Simulation summary

crystal	space group	case	expt.	method	remark	result
LaAlSeS	Pm	+1.6% biaxial strain in the (001) plane, other dimensions held	-	HSE	without LO-TO splitting	highest zone-center phonon frequency 323 cm-1
HfInS	P4/nmm, No. 129	-	-	rev-vdW-DF2	-	density of states within about 0.2 eV of the Fermi level 0.385 states/eV per atom
MgTl2SiS4	I-42m, No. 121	-	-	GGA-PBEsol	-	formation energy -0.78 eV/atom
ordered Mg0.5Zn0.5O	P-4m2, No. 115	P = 20 GPa	Mg0.5Zn0.5O (alloy, P63mc): band gap = 4.5 eV (film)	HSE	-	computed smallest direct gap 4.125 eV
TaRhPt2	P4/mmm	-	-	r²SCAN	doubtful	resistivity times mean free path, ρλ (in the basal plane) 40.99 10⁻¹⁶ Ω m²
CdPb5Se6	C2/m, No. 12	-	-	r²SCAN	doubtful	mean electronic relative permittivity 15.36; long-wavelength refractive index (mean over directions) 3.919
Ca2AlNbO6	I4/m, No. 87	-	-	Hartree-Fock	-	lowest optical phonon at the zone centre (negative if imaginary) -96.88 cm⁻¹
Au5Ni	P4/mmm, No. 123	-	-	GGA-PBEsol	-	elastic constant C33 195.3 GPa; elastic constant C44 50.28 GPa; Poisson's ratio (Hill average) 0.419; longitudinal speed of sound in a polycrystal 3.490 km/s; transverse speed of sound in a polycrystal 1.299 km/s; elastic Debye temperature 174.7 K